Simulation summary

Within r2SCAN, TiNb5C5 (space group C2/m) is found to have a shear modulus G of 170 GPa, a Young's modulus of 422 GPa, a lateral contraction ratio ν of 0.24, a density of 7.26 g/cm³, a bulk modulus B of 269 GPa and a universal elastic anisotropy index of 0.18.
Within r²SCAN+U, V2O3 (space group P-1) is found to have a shear modulus G of 74.9 GPa, a Young's modulus of 199 GPa, a lateral contraction ratio ν of 0.33, a density of 4.79 g/cm³, a bulk modulus B of 190 GPa and a universal elastic anisotropy index of 0.48. Experimentally, V2O3 (R-3c) has a bulk modulus of 197 GPa (powder, synchrotron X-ray diffraction in helium to 18.9 GPa). Experimentally, V2O3 (corundum, R-3c) has a density of 4.87 g/cm³ (given as specific gravity). Experimentally, V2O3 (α-Al2O3 type (trigonal), R-3c) has a shear modulus of 81.2 GPa (single crystal, 298 K, Hill average, ultrasonic pulse) and a Poisson's ratio of 0.294 (single crystal, 298 K, Hill average, ultrasonic pulse).
Within r2SCAN, CaSc4Pt5 (space group P4/mmm) is found to have a shear modulus G of 45.0 GPa, a Young's modulus of 120 GPa, a lateral contraction ratio ν of 0.34, a density of 10.8 g/cm³, a bulk modulus B of 124 GPa and a universal elastic anisotropy index of 0.16.
MgZr3Ru2 (space group P4/mmm) was studied in r2SCAN, where its shear modulus G equals 64.6 GPa, its Young's modulus equals 165 GPa, its lateral contraction ratio ν equals 0.28, its density equals 7.42 g/cm³, its bulk modulus B equals 120 GPa and its universal elastic anisotropy index equals 0.44.
Within r2SCAN, BaSr3Ge2 (space group Pmc21) is found to have a shear modulus G of 17.0 GPa, a Young's modulus of 42.6 GPa, a lateral contraction ratio ν of 0.25, a density of 4.30 g/cm³, a bulk modulus B of 28.8 GPa and a universal elastic anisotropy index of 0.19.
Within r2SCAN, Y5Rh4Sn (space group P4/mmm) is found to have a shear modulus G of 36.1 GPa, a Young's modulus of 96.3 GPa, a lateral contraction ratio ν of 0.33, a density of 7.59 g/cm³, a bulk modulus B of 96.9 GPa and a universal elastic anisotropy index of 0.17.
Within r2SCAN, Fe2NiAl (space group F-43m) is found to have a shear modulus G of 99.7 GPa, a Young's modulus of 253 GPa, a lateral contraction ratio ν of 0.27, a density of 7.06 g/cm³, a bulk modulus B of 181 GPa and a universal elastic anisotropy index of 1.2.
Sc4MgRu3 (space group P4/mmm) was studied in r2SCAN, where its shear modulus G equals 46.1 GPa, its Young's modulus equals 119 GPa, its lateral contraction ratio ν equals 0.29, its density equals 5.78 g/cm³, its bulk modulus B equals 89.4 GPa and its universal elastic anisotropy index equals 0.54.
Within r2SCAN, LaMg2GaSi (space group I4mm) is found to have a shear modulus G of 44.0 GPa, a Young's modulus of 107 GPa, a lateral contraction ratio ν of 0.22, a density of 4.27 g/cm³, a bulk modulus B of 64.0 GPa and a universal elastic anisotropy index of 0.12.
CoInAl4 (space group Pmma) was studied in r2SCAN, where its shear modulus G equals 49.2 GPa, its Young's modulus equals 126 GPa, its lateral contraction ratio ν equals 0.28, its density equals 4.76 g/cm³, its bulk modulus B equals 97.2 GPa and its universal elastic anisotropy index equals 0.64.
CdZnSe2 (space group Pmn21) was studied in r²SCAN+rVV10, where its shear modulus G equals 20.1 GPa, its Young's modulus equals 54.3 GPa, its lateral contraction ratio ν equals 0.35, its density equals 5.52 g/cm³, its bulk modulus B equals 59.5 GPa and its universal elastic anisotropy index equals 0.20.
Within r²SCAN+U, YCr(BO3)2 (space group R-3) is found to have a shear modulus G of 78.3 GPa, a Young's modulus of 205 GPa, a lateral contraction ratio ν of 0.31, a density of 4.21 g/cm³, a bulk modulus B of 170 GPa and a universal elastic anisotropy index of 1.3.
Within r2SCAN, Zr3Ta2C5 (space group R-3m) is found to have a shear modulus G of 204 GPa, a Young's modulus of 490 GPa, a lateral contraction ratio ν of 0.20, a density of 9.47 g/cm³, a bulk modulus B of 273 GPa and a universal elastic anisotropy index of 0.05.
Within r2SCAN, CoRh2IrAl4 (space group R-3m) is found to have a shear modulus G of 101 GPa, a Young's modulus of 261 GPa, a lateral contraction ratio ν of 0.29, a density of 9.06 g/cm³, a bulk modulus B of 205 GPa and a universal elastic anisotropy index of 0.59.
AuVS2 (space group R-3m) was studied in r2SCAN, where its shear modulus G equals 30.8 GPa, its Young's modulus equals 81.5 GPa, its lateral contraction ratio ν equals 0.32, its density equals 6.84 g/cm³, its bulk modulus B equals 57.3 GPa and its universal elastic anisotropy index equals 2.9.
Within r2SCAN, Ba2Pd6GaSn (space group C2/m) is found to have a shear modulus G of 26.1 GPa, a Young's modulus of 70.1 GPa, a lateral contraction ratio ν of 0.34, a density of 7.97 g/cm³, a bulk modulus B of 70.9 GPa and a universal elastic anisotropy index of 0.47.